crystal & space group & case & functional & remark & result & observed \\
\hline
rhombohedral Zr₅N₆ & R-3m, #166 & - & PBEsol & - & volume 13.0 Å³/atom & - \\
triclinic La₅CaSi₁₂ON₂₁ & P1, #1 & site: La1 & an estimate of Ce³⁺'s light (PBEsol ΔSCF and a learned potential's force constants) & - & estimated Stokes shift of Ce³⁺ 0.38 eV; estimated width of each of Ce³⁺'s two emission bands at 300 K 264 meV & - \\
tetragonal Cd₁₂Hg₂CuGdS₁₆ & I-42m, #121 & - & r2SCANh & - & density 5.11 g/cm³; energy above competing phases 48 meV/atom & - \\
orthorhombic GaSc₂YSrSiS₂ & Pmmn, #59 & - & r2SCAN & - & density 4.14 g/cm³; cohesive energy 4.98 eV/atom; states at Fermi level 0.408 per eV per atom & - \\
tetragonal V₂O₅ & I-4, #82 & - & r2SCAN+U & - & formation energy -2.23 eV/atom & V2O5 (Pmmn): formation enthalpy -373 kcal/mol (298 K) \\
NaZrSb & P4/nmm & - & r2SCAN & - & volume 27.6 Å³/atom & - \\
B-site ordered inverse spinel Fe₂NiO₄ & P4₁22, #91 & - & r2SCAN+U & - & bulk modulus 198 GPa & Fe2NiO4 (Fd-3m): bulk modulus 198.2 GPa \\
cubic BiCs₃Te₃ & P2₁3, #198 & - & r2SCAN+rVV10 & - & shear modulus 5 GPa; Young's modulus 12 GPa & - \\
orthorhombic MnRe₂B₆ & Cmcm, #63 & - & r2SCAN & - & volume 8.6 Å³/atom & - \\
rhombohedral GaFe₈ & R-3, #148 & - & r2SCAN & - & density 8.00 g/cm³; energy above competing phases -3 meV/atom; cohesive energy 4.52 eV/atom; states at Fermi level 0.50 per eV per atom & - \\
NaCa3MnMo3O16 & P-4 & - & r2SCAN+rVV10 & - & shear modulus 35 GPa; Young's modulus 91 GPa & - \\
Ba2AcAlO5 & I4/mcm & (102) surface & r2SCAN & perhaps lowered by a distortion & surface energy 0.74 J/m2 & - \\
(120)-oriented orthorhombic ordered TiCuGe₀.₅Si₀.₅ surface & Pmn2₁, #31 & slab: large & BEEF-vdW, on RPBE's structures & - & adsorption energy of H by BEEF-vdW -0.36 eV & - \\
Co2NiSn3 & Cmmm & (221) surface & r2SCAN & - & work function 4.49 eV & - \\
half-Heusler TiNiSn & F-43m & - & r2SCAN & - & formation energy -0.58 eV/atom & - \\
orthorhombic BeZnS₂ & Pmc2₁, #26 & - & derived from a search for surface states (r2SCAN) & may differ on a face or cut of like energy & share of the crystal's semilocal gap that the face keeps 97 % & - \\